Crystal, Symmetry, measured, Theory, Result
Ba₅Ca₂Nb₃O₁₅, I4/m, -, DFT-r2SCAN, avg. Bader vol. (Ba) 23.1 Å3; avg. Bader vol. (Ca) 10.9 Å3; avg. Bader vol. (Nb) 8.9 Å3; avg. Bader vol. (O) 14.2 Å3
CaZn₂TeO₆, R3, -, DFT-r2SCAN, in-plane (ab) electron effective mass 0.34 m0; me* along c 0.36 m0
HoZn₃, Pnma, volume 18.45 Å³/atom (diffraction), DFT-r2SCAN, mean atomic volume 17.7 Å3/atom
Sn7SBr12, R-3, -, r²SCAN+rVV10, calculated minimum vertical band gap in the presence of SOC 1.56 eV